Simulation summary

Q: What does DFT-PBE give for ordered Na0.5Li0.5MnS2 (space group Pmm2, #25) (+1% (001) biaxial strain) (remark: not the ground state)?
A: The density of states within about 0.2 eV of the Fermi level is 0.424 states/eV per atom, the spin polarisation near the Fermi level is 76.09 %, the largest spin moment on one atom is 3.762 μB, the energy relative to the unstrained cell is 0.575 meV/atom and the mean in-plane stress, positive in tension is 0.833 GPa.

As measured, In2Ge2O7 (C2/m) has a volume of 12.54 Å³/atom (diffraction).
Q: What does DFT-PBEsol give for In2Ge2O7 (space group Fd-3m, #227)?
A: The volume is 11 Å³/atom.

Q: What does DFT-PBE give for V3Co4NiSi4 (vanadium cobalt nickel silicide) (space group Pm, #6) (-2.4% (001) biaxial strain)?
A: The lattice constant a is 5.722 Å, the lattice constant b is 3.481 Å, the lattice constant c is 6.996 Å, the density is 6.667 g/cm³, the mean distance to the nearest neighbour is 2.303 Å and the shortest distance from V to its first shell of neighbours is 2.470 Å.

Task: estimate the DFT-PBE result for YBe2N2Cl (space group P-6m2, #187) (+1.6% (0001) biaxial strain).
Answer: energy relative to the unstrained cell 5.637 meV/atom and mean in-plane stress, positive in tension 4.986 GPa